Calculated properties

PET-OMAD-S (machine-learned potential) predicts that InAlSb2 [R3m, rhombohedral] (under uniaxial strain of +0.8% in the [11-20] direction) (remark: without LO-TO splitting) has a top optical phonon of 309 cm⁻¹. r²SCAN predicts that Ca2Rh3Co [R-3m, rhombohedral] (remark: without LO-TO splitting) has a top optical phonon of 258 cm⁻¹. r²SCAN predicts that PtGe [P3m1, trigonal] (remark: without LO-TO splitting) has a top optical phonon of 230 cm⁻¹. PBEsol predicts that Sc2O2S [P-3m1] (remark: without LO-TO splitting) has a top optical phonon of 506 cm⁻¹. HISS predicts that Pt6AuSb [Fm-3m] (remark: without LO-TO splitting) has a top optical phonon of 187 cm⁻¹. rigid-ion Morse (force field) predicts that BaMgO2 [P4/nmm, tetragonal] (remark: without LO-TO splitting) has a top optical phonon of 614 cm⁻¹. PET-OMAD-S (machine-learned potential) gives MgGa2PbN4 [I-42m, tetragonal] (in the MgGa2SnN4 lattice) (remark: without LO-TO splitting) a top optical phonon of 629 cm⁻¹. r²SCAN predicts that ScTi5 [P-62m, hexagonal] (remark: without LO-TO splitting) has a top optical phonon of 279 cm⁻¹. PBEsol gives MgTiO3 [C2/m] (remark: without LO-TO splitting) a top optical phonon of 838 cm⁻¹. In experiments on MgTiO3 (R-3), the highest zone-centre phonon is 714 cm⁻¹ (powder, 293 K, Raman spectroscopy). PBEsol predicts that HfPd5Zn [P4/mmm, tetragonal] (remark: without LO-TO splitting) has a top optical phonon of 248 cm⁻¹. r2SCAN+rVV10 gives SnGeSb2S5 [R3m, rhombohedral] (remark: without LO-TO splitting) a top optical phonon of 304 cm⁻¹. PET-MAD-S 1.6 (machine-learned potential) predicts that GeSi5C5Sn [P3m1, trigonal] (ε_biax = +1.6% in the (0001) plane, all other strains zero) (remark: without LO-TO splitting) has a top optical phonon of 892 cm⁻¹. PET-OMAD-S (machine-learned potential) predicts that Be2ZnHgS4 [P-42m, tetragonal] (biaxial ε∥ = -0.5%, (001) plane) (remark: without LO-TO splitting) has a top optical phonon of 547 cm⁻¹. PBEsol predicts that Cu3Ir4Ga2 [P-3m1] (remark: without LO-TO splitting) has a top optical phonon of 236 cm⁻¹. r²SCAN predicts that Ba2Lu2O5 [P4/mmm] (+1.5% biaxial strain in the (001) plane) (remark: without LO-TO splitting) has a top optical phonon of 735 cm⁻¹. rVV10 predicts that CSe [Pnma, orthorhombic] (at 1.5 GPa) (remark: without LO-TO splitting) has a top optical phonon of 978 cm⁻¹.